When CaLa2SnN (#123) is calculated with r²SCAN+rVV10, the Vzz at the Ca nucleus is -6.68 ×10²¹ V/m², the electric field gradient asymmetry η at the calcium nucleus is 0.00, the abs(CQ) for Ca is 6.59 MHz, the maximum calcium nuclear quadrupole resonance (NQR) frequency is 1.41 MHz, the Vzz at the La nucleus is -27.1 ×10²¹ V/m² and the electric field gradient asymmetry η at the lanthanum nucleus is 0.02.
We ran r2SCAN meta-GGA on TiMnB4 (#191) and found that its ΔEf is -0.72 eV atom⁻¹.
When Cs3AgCr2O8 (P-3m1) is calculated with r2SCAN meta-GGA, the energy offset between the first and second valence bands is 0.00 eV.
We ran r²SCAN+U+rVV10 on V3SBr7 (Cm) and found that its Vzz at the S nucleus is -1.09 ×10²¹ V/m², its electric field gradient asymmetry η at the sulfur nucleus is 0.43, its abs(CQ) for S is 1.83 MHz and its maximum sulfur nuclear quadrupole resonance (NQR) frequency is 0.941 MHz.
We ran HSE06 hybrid DFT on RbNaNi2Cl8 (#148) and found that its computed Eg is 2.58 eV.
We ran r2SCAN meta-GGA on Co6Ni5Pt (#71) and found that its ΔEf is -0.03 eV atom⁻¹.
When FeRh8 (#139) is calculated with r2SCAN meta-GGA, the d(log moment)/d(log volume) is 1.27 and the K is 261 GPa.
When CsRbCoBr4 (P21/m) is calculated with r²SCAN+U+rVV10, the average volume per atom is 35.2 Å^3/atom.
We ran r²SCAN+rVV10 on TlPaBr6 (#12) and found that its mean atoms-in-molecules (AIM) basin volume for Tl is 33.6 Å^3, its mean atoms-in-molecules (AIM) basin volume for Pa is 18.9 Å^3 and its mean atoms-in-molecules (AIM) basin volume for Br is 39.8 Å^3.
When Ba3Ag2Zn4 (#12) is calculated with r2SCAN meta-GGA, the DOS at EF is 0.63 per eV per atom.
When Ca2Au2Sn (#15) is calculated with r2SCAN meta-GGA, the Vzz at the Ca nucleus is 0.95 ×10²¹ V/m², the electric field gradient asymmetry η at the calcium nucleus is 0.51, the abs(CQ) for Ca is 0.936 MHz, the maximum calcium nuclear quadrupole resonance (NQR) frequency is 0.195 MHz, the Vzz at the Sn nucleus is 4.66 ×10²¹ V/m² and the electric field gradient asymmetry η at the tin nucleus is 0.03.
We ran r²SCAN+rVV10 on C16H26Cl2N2O16 (#2) and found that its 2p-projected electron count per C site in the occupied bands is 2.6, its C 2p-band center vs. VBM (occupied states) is -5.59 eV, its 1s-projected electron count per H site in the occupied bands is 0.6, its H 1s-band center vs. VBM (occupied states) is -6.01 eV, its 2p-projected electron count per O site in the occupied bands is 4.6 and its O 2p-band center vs. VBM (occupied states) is -4.03 eV.
When Th4Pt3Au (#44) is calculated with r2SCAN meta-GGA, the absorption cross section per unit volume of a small sphere in water from 400 to 700 nm is 22 μm²/μm³ and the absorption cross section per unit volume of a small sphere in water from 700 to 1350 nm is 5.5 μm²/μm³.
We ran r2SCAN meta-GGA on CuPdSbS3 (#19) and found that its bulk modulus is 55 GPa.
When CsPuSF2 (#63) is calculated with r2SCAN meta-GGA, the ΔEf is -3.01 eV atom⁻¹.
We ran r²SCAN+U+rVV10 on Cs2KFeCl6 (#225) and found that its Vzz at the Cl nucleus is 9.80 ×10²¹ V/m², its electric field gradient asymmetry η at the chlorine nucleus is 0.00, its abs(CQ) for Cl is 19.4 MHz and its maximum chlorine nuclear quadrupole resonance (NQR) frequency is 9.68 MHz.
When MgZn4Al (#71) is calculated with r2SCAN meta-GGA, the imaginary part of the dielectric constant due to interband transitions at 3 eV is 7.3 and the imaginary part of the dielectric constant due to interband transitions at 5 eV is 1.6.
When CaTi3O7 (#62) is calculated with HSE06 hybrid DFT, the computed Eg^dir is 4.64 eV and the computed energy gap including spin-orbit interaction is 4.64 eV.
When Sc5Au2Sb (#140) is calculated with r2SCAN meta-GGA, the optical reflectivity R at 450 nm is 35 %, the optical reflectivity R at 550 nm is 45 %, the optical reflectivity R at 633 nm is 51 % and the optical reflectivity R at 650 nm is 51 %.
When Sr3MgRe2N6 (P-3m1) is calculated with HSE06 hybrid DFT, the computed Eg^dir is 2.17 eV, the computed energy gap including spin-orbit interaction is 2.01 eV and the computed lowest direct bandgap including spin-orbit interaction is 2.11 eV.
We ran r2SCAN meta-GGA on Yb2Ga (#62) and found that its CIELAB lightness L* is 79, its a* coordinate in CIELAB color space is -1, its CIE b* is 0.00 and its C* is 2.
We ran r2SCAN meta-GGA on Ba4Pd3NbO12 (#166) and found that its first-neighbor distance r(Nb–O) is 1.97 angstrom, its first-neighbor distance r(Pd–O) is 2.01 angstrom and its first-neighbor distance r(Ba–O) is 2.86 angstrom.
When alpha-CoV2O6 (C2/m) is calculated with r²SCAN+U, the largest local spin moment inside an integration sphere is 2.57 μB. Measurements on it find an ordered moment of 4.77 μB (for Co, 4 K, neutron powder diffraction).
When BaPd2SnSb (#129) is calculated with r2SCAN meta-GGA, the worst-axis ρ0λ is 26.8 ×10⁻¹⁶ Ω m².